We ran PET-OMat-S (machine-learned potential) on CoNiAl (P3m1, #156) and found that its atomic volume is 11.8 Å^3/atom.
We ran MACE-MPA-0 (machine-learned potential) on WO3 (Pm-3m) (+2% uniaxial strain along [001]) and found that its atomic volume is 14.6 Å^3/atom. Measurements on unstrained WO3 (P21/c) find a volume of 13.22 Å³/atom (diffraction).
We ran PET-OMat-S (machine-learned potential) on AlSi2NbO8 (I-4m2) and found that its atomic volume is 10.0 Å^3/atom.
When Ni₃Ag₃Sn₂ (Pmm2, #25) is calculated with DFT (PBE), the atomic volume is 16.2 Å^3/atom.
We ran DFT (PBEsol) on Cs₂FeCl₄ (I4/mmm, #139) and found that its atomic volume is 29.3 Å^3/atom.
When VN (P63mc) (+1% biaxial strain in the (0001) plane) is calculated with SCAN, the atomic volume is 10.6 Å^3/atom. Measurements on unstrained VN (Fm-3m) find a volume of 8.79 Å³/atom (diffraction).
We ran PBE+D3(BJ) on Ba2P (R-3m) and found that its atomic volume is 47.6 Å^3/atom.
When ordered InSe₀.₂₅S₀.₇₅ (P-3m1, #164) (P-3m1 order with 17% unlike pairs) is calculated with PBE+D3(BJ), the atomic volume is 26.9 Å^3/atom.
We ran r2SCAN meta-GGA on A15 V3As (Pm-3n) (+1.5% biaxial strain in the (110) plane) and found that its atomic volume is 13.3 Å^3/atom.
When In₃AlP₂As₂ (Cm, #8) (+4.5% biaxial strain in the (100) plane) is calculated with CHGNet 0.3.0 (machine-learned potential), the atomic volume is 26.9 Å^3/atom.
We ran MACE-MPA-0+D3(BJ) (machine-learned potential) on SrMg₂N₂ (P-3m1, #164) (-1.2% biaxial strain in the (0001) plane) and found that its atomic volume is 14.0 Å^3/atom.
We ran PET-OMat-S (machine-learned potential) on WC-type TaC and found that its atomic volume is 11.6 Å^3/atom. Experimentally, TaC (Fm-3m) has a volume of 11.04 Å³/atom (diffraction).
We ran SCAN on NaCl-type LiBr and found that its atomic volume is 20.6 Å^3/atom. In experiments on it, the volume is 20.81 Å³/atom (diffraction).
When BaPbZr₂O₆ (Pmm2, #25) (-3% biaxial strain in the (010) plane) is calculated with PET-OMat-S+D3(BJ) (machine-learned potential), the atomic volume is 14.2 Å^3/atom.
We ran SCC-DFTB (tight binding) on R8 Si (R-3, #148) and found that its atomic volume is 18.2 Å^3/atom. Experimentally, Si (Fd-3m) has a volume of 20.02 Å³/atom (diffraction).
We ran PBE+U on Gd₂NdAl₁₂ (Immm, #71) and found that its atomic volume is 20.4 Å^3/atom.